Simulation summary

## Au2 Ca1 Ga1 Mg1 [I-4m2]
BEEF-vdW results
formation enthalpy: -0.57 eV atom⁻¹

## ordered Sn0.5Ge0.5S0.25Te0.75 [R3m], +1.5% isotropic strain within the (0001) plane
HSE results
calculated direct gap Eg,dir: 0.814 eV

## Ag1 H4 Mo1 N1 Se4 [I-4]
vdW-DF-C09 results
direction-averaged hole mass mh (harmonic mean): 0.888 m_0

## Cu3 Pt1 [Pm-3m], under 3 GPa pressure
HSE results
remark: doubtful
Fermi-surface average of vF: 8.297 10⁵ m/s

## ordered Ga0.5Al0.5P0.25As0.75 [Fmm2], (001) in-plane biaxial strain of +1.5%, no out-of-plane cell relaxation
r²SCAN+D4 results
strain energy: 5.434 meV atom⁻¹
average in-plane normal stress (+ tensile, − compressive): 2.560 GPa

## indium(II) telluride [C2/m]
HSE06+D3(BJ) results
atomic volume: 33.0 Å³ per atom
lab value: InTe (Fm-3m): volume = 29.22 Å³/atom (diffraction)

## Pt5 Tl1 [Cmmm]
HSE results
frequency of the lowest Γ-point optical mode (negative values denote imaginary frequencies): 66.51 cm⁻¹

## N4 Nb1 Ru1 V2 [P3m1]
r²SCAN results
electronic DOS in a window of about ±0.2 eV centered on the Fermi energy: 0.552 states/eV per atom

## Ba2MgCdZn2Se6 [C2/m]
SCAN results
remark: doubtful: it includes the strain energy of another functional's geometry
formation enthalpy: -1.35 eV atom⁻¹

## ScInN2 [R3m]
GGA-PBEsol results
me*: 0.19 m_0

## Cu1 Pt1 Ru1 Ta1 [Pmmm]
GGA-PBEsol results
bulk modulus K: 265 GPa

## V3P [Pm-3n]
GGA-PBEsol results
atomic volume: 11.9 Å³ per atom

## C1 N1 V1 W1 [R-3m]
vdW-DF-cx results
electronic DOS in a window of about ±0.2 eV centered on the Fermi energy: 0.602 states/eV per atom

## B2 C1 Se1 [I-42d], constrained to the B2CS lattice
GW (G₀W₀@HSE06) results
calculated electronic band gap: 1.79 eV

## Mn2RhB2 [Cmmm]
HSE results
remark: without LO-TO splitting
ω_max(Γ): 798 cm⁻¹

## Ag2 Pb1 Te4 Zn1 [I-4]
GGA-PBEsol results
calculated electronic band gap: 0.00 eV